## Cs2LiAlBr6 in Fm-3m
DFT-r2SCAN results
magnetic moment per atom: 0.00 Bohr magnetons per atom

## RhCuZn2 in Fm-3m
DFT-r2SCAN results
V/N: 12.9 A^3/atom

## tetragonal intermetallic Ti₂TaAgCd in I4mm
DFT-r2SCAN results
V/N: 17.8 A^3/atom

## orthorhombic BeO (beryllia) in Pbam, temperature: 300, bands: hse06, carriers: holes, doping: 19
derived from HSE06 and from r2SCAN's bands fitted to HSE06's (with spin-orbit coupling) results
bandgap calculated with spin–orbit coupling (SOC): 9.35 eV
lab value: BeO (wurtzite, P63mc): band gap = 10.6 eV

## hexagonal intermetallic Ac₃Ir in P-6m2
DFT-r2SCAN results
calculated density: 9.34 g/cm3
atomisation energy per atom: 4.73 eV atom⁻¹

## cubic Rh₃SnH (rhodium tin hydride) in Pm-3m
linear response in PBEsol results
λ: 0.36

## Li2Nd2Ti3O10 in P21/c
r2SCAN, of the electrons alone, at long wavelengths results
optical index n: 2.224
n_max − n_min: 0.107

## RbRuHgAs in P4/nmm
DFT-PBEsol results
magnetic moment per atom: 0.00 Bohr magnetons per atom

## monoclinic Ba₃Ge₂N₂ in P2₁/m
r2SCAN+rVV10 results
formation energy: -0.81 eV atom⁻¹

## CaTiOF4 in C2/c
DFT-r2SCAN results
formation energy: -3.84 eV atom⁻¹

## orthorhombic BaYCuSe₃ (barium yttrium copper selenide) in Cmcm
r2SCAN, of the electrons alone, at long wavelengths results
n_max − n_min: 0.163
optical index n: 2.600

## cubic intermetallic Na₇Ag in Fm-3m
DFT-r2SCAN results
theoretical band-gap energy: 0.00 eV